Calculated properties

D8₈ Mn5Si3; BEEF-vdW, with its ensemble's spread; E_f -0.38 eV per atom [experimental value: formation enthalpy -200.83 kJ/mol (298 K)]
orthorhombic Al2W3O12; HSE06, corrected for spin-orbit coupling; E_f -2.43 eV per atom
beta-HfB2O5; vdW-DF-cx; E_f -2.94 eV per atom
GdPt2 (Fd-3m); r²SCANh; E_f -1.18 eV per atom [experimental value: formation enthalpy -299.9 kJ/mol, or -1.036 eV/atom (powder, direct synthesis calorimetry)]
A15 Zr3Au (Pm-3n); revPBE; E_f -0.35 eV per atom
D022 VAl3; DFT (LDA); E_f -0.29 eV per atom [experimental value: formation enthalpy -111 kJ/mol (at 298 K, by calorimetry)]
KGaSnSe4 (I222); revPBE; E_f -0.71 eV per atom
Rb2TeI6 (Fm-3m); vdW-DF2; E_f -0.80 eV per atom
WOCl4 (I4); DFT (LDA); E_f -1.44 eV per atom [experimental value: formation enthalpy -671 kJ/mol (298 K)]
monoclinic Cu6Sn5; PBE+D3; E_f -0.01 eV per atom [experimental value: formation enthalpy -77.4 kJ/mol (η', 298 K)]
Ti2InC (P63/mmc); vdW-DF3-opt2; E_f -0.74 eV per atom
orthoferrite SmFeO3 (Pnma); BEEF-vdW; E_f -2.44 eV per atom [experimental value: formation enthalpy -1367 kJ/mol (compiled experimental thermochemistry)]
CrCl2 (Pnnm); r²SCAN+D3 (remark: D3 may have made this false); E_f -1.46 eV per atom [experimental value: formation enthalpy -94.5 kcal/mol (orthorhombic, 298 K)]
spinel LiTi2O4; LAK; E_f -3.11 eV per atom
CuFeSe2 (P-42m); rev-vdW-DF2; E_f -0.25 eV per atom
sulvanite Cu3NbS4 (P-43m); OFR2; E_f -0.65 eV per atom
A15 Nb3Al; DFT-HSE06; E_f -0.24 eV per atom [experimental value: formation enthalpy -77 kJ/mol (powder, 298 K, Knudsen effusion vapour pressure)]
Eu2O2(SO4) (C2/c); rev-vdW-DF2; E_f -2.51 eV per atom
strontianite (SrCO3) (Pnma); optB88-vdW; E_f -2.49 eV per atom [experimental value: formation enthalpy -1218.7 kJ/mol (strontianite, 298 K)]
SrGeO3 (Pm-3m); vdW-DF2; E_f -2.32 eV per atom
green phase BaTm2CuO5; DFT-PBEsol; E_f -2.85 eV per atom
Ba2NiWO6 (Fm-3m); r²SCAN, corrected for spin-orbit coupling; E_f -2.62 eV per atom
FeGa3 (P4_2/mnm); PET-OMat (a learned potential that was trained on PBE), at its own relaxed structure and not DFT's; E_f -0.23 eV per atom [experimental value: formation enthalpy -99.2 kJ/mol (powder, 298 K, direct synthesis calorimetry)]
NiPS3 (C2/m); BEEF-vdW; E_f -0.25 eV per atom
Mo5Ge3 (P6_3/mcm); DFT-PBEsol; E_f -0.07 eV per atom
CuSe3Br (Pmna); HSE06+D3; E_f -0.19 eV per atom
TaMn2 Laves phase; vdW-DF2; E_f -0.23 eV per atom [experimental value: formation enthalpy -43.51 kJ/mol (C14 Laves, MgZn2-type, high-temperature direct synthesis calorimetry)]
AgTe (Pnma); r²SCAN-L; E_f -0.06 eV per atom
cubic Laves phase HfZn2; PBE+D3; E_f -0.24 eV per atom
CsCl-type CsI (Pm-3m); vdW-DF3-opt2; E_f -1.61 eV per atom [experimental value: formation enthalpy -337 kJ/mol (298 K)]
monoclinic Li2CO3; rVV10; E_f -2.02 eV per atom [experimental value: formation enthalpy -1215.9 kJ/mol (298 K)]
L12 YPt3 (Pm-3m); HSEsol; E_f -1.12 eV per atom [experimental value: formation enthalpy -348 kJ/mol (give or take 0.021, by direct synthesis calorimetry)]